Formula  Symmetry  Case  Theory  Computed energy gap [eV]  observed
orthorhombic AlGa₂N₃(100) surface  Imm2  film 9.5 angstroms in thickness  r2SCAN  2.4  AlGa2N3 (alloy, P63mc): band gap = 4.09 eV (film, photoluminescence peak)
HAlSO  -  freestanding sheet  PBE  3.6  -